Calculated properties

GGA-PBEsol gives the (11-20) surface of w-BN [P6_3mc, hexagonal] (7.6 Å thick film) an ionization potential of 6.69 eV. r2SCAN+D3(BJ) predicts that O incorporated on the N sublattice (O_N) (site 3 of 4) in α-Ge3N4 (substitution level 1/16) has a theoretical max. energy gap near EF of 2.124 eV and a theoretical occupied-unoccupied gap of 0.000 eV. GGA-PBEsol gives NbP3Ta2 [P-62m, hexagonal] a bulk modulus K of 211 GPa. r²SCAN predicts that Zr incorporated on the Hf sublattice (Zr_Hf) (4-fold site) in Hf2O8SiSn [I-4m2, tetragonal] (substitution level 1/4) has a length of lattice vector a of 6.696 Å, a cell length c of 6.381 Å, a mean dopant-site bond length (CN = 4) of 2.064 Å and a volume change per atom of 0.594 %. GGA-PBEsol predicts that the (11-20) surface of MoRu [R-3m, rhombohedral] (6.9 Å thick film) has an average DOS within approximately ±0.2 eV of the Fermi level of 1.181 states/eV per atom. In the lab, Cu3Sn (Cmcm) shows a volume of 14.27 Å³/atom (293 K, diffraction). r²SCAN gives Cu3Sn [P63/mmc] a volume of 14.1 A^3/atom. DFT-LDA predicts that LaRu2Si2 [I4/mmm, tetragonal] has an average DOS within approximately ±0.4 eV of the Fermi level of 0.496 states/eV per atom. SCAN predicts that Li2NbO2 [P-3m1, trigonal] has an average DOS within approximately ±0.4 eV of the Fermi level of 0.184 states/eV per atom. HSE06+D3(BJ) gives a neutral In vacancy (V_In) in a sheet of InTe (36 atoms/cell) a theoretical max. energy gap near EF of 1.219 eV, a theoretical occupied-unoccupied gap of 0.113 eV, a net spin magnetization integrated over the cell of 1 μB and a maximum spin magnetic moment on a single atom of 0.079 μB. GGA-PBE predicts that the (010) surface of HfSiO4 [Cmmm] (9.8 Å film) has an average nearest-neighbor distance of 1.868 Å, an extent of the slab's atomic coordinates along the surface normal of 8.952 Å and a closest atom–atom distance of 1.739 Å. GGA-PBEsol gives the (100) surface of IrPdSi2 [Pmn2_1, orthorhombic] (7.0 Å thick film) an average DOS within approximately ±0.4 eV of the Fermi level of 0.426 states/eV per atom. GGA-PBEsol gives the (10-10) surface of Ru3Co2NiAl6 [P-3m1] (3.6 Å film) a work function of 4.52 eV. GGA-PBE gives the (11-20) surface of Cd3MgSe2Te2 [P3m1, trigonal] (9.0 Å thick film) an average nearest-neighbor distance of 2.672 Å, an extent of the slab's atomic coordinates along the surface normal of 7.594 Å and a closest atom–atom distance of 2.515 Å. r²SCAN gives the (001) surface of TaSTe [I-4m2] (5.2 Å film) a work function of 4.84 eV. r²SCAN gives Hf incorporated on the Zr sublattice (Hf_Zr) in C15 V2Zr [Fd-3m, cubic] (substitution level 1/8) a length of lattice vector a of 7.331 Å, a mean dopant-site bond length (CN = 16) of 3.049 Å and a volume change per atom of -0.185 %. HSEsol predicts that the (11-20) surface of Pb2S2SeSn [P3m1, trigonal] (4.3 Å thick film) has a theoretical smallest valence-to-conduction band gap at the same k-point of 2.156 eV. In the lab, O2Ru (P42/mnm) shows a formation enthalpy of -72.8 kcal/mol, or -1.05 eV/atom (298 K). optB88-vdW predicts that rutile O2Ru has a formation energy of -1.37 eV atom⁻¹. GGA-PBE predicts that the (110) surface of chalcopyrite AlCuTe2 (6.4 Å thick film) has an ionization potential of 4.88 eV. MACE-MPA-0 (machine-learned potential) predicts that Th2Al5Pt [Amm2] has a polycrystalline shear modulus in the Voigt-Reuss-Hill approximation of 35.48 GPa, an isotropic Young's modulus in the Voigt–Reuss–Hill (VRH) scheme of 94.68 GPa, a maximum zone-centre vibrational frequency of the computational cell of 306.7 1/cm, a Poisson's ratio (Voigt–Reuss–Hill average) of 0.334, a longitudinal acoustic velocity (polycrystalline average) of 4.251 km s⁻¹ and a polycrystalline transverse sound velocity of 2.121 km s⁻¹. GGA-PBE gives PtCu [R-3m] (remark: doubtful: it includes the strain energy of another functional's geometry) a formation energy of -0.03 eV atom⁻¹. GGA-PBEsol predicts that the (11-20) surface of AlGaN3Sc [P3m1, trigonal] (6.1 Å thick film) (remark: doubtful: it includes the strain energy of another functional's geometry) has a surface energy per unit area of 2.33 J/m^2. r²SCAN gives Bi incorporated on the Se sublattice (Bi_Se) in CaSe2Te2Y2 [P2/m, monoclinic] (substitution level 1/8) (remark: doubtful) a theoretical max. energy gap near EF of 0.448 eV. GGA-PBE gives a neutral O vacancy (Vac_O) (site 2 of 4) in NbO8Ta2V [Cmm2, orthorhombic] (24 atoms per supercell, pure elements as reference) an E_f of 6.11 eV. r²SCAN predicts that Cd3Sc [P6_3/mmc, hexagonal] has an average DOS within approximately ±0.4 eV of the Fermi level of 0.541 states/eV per atom.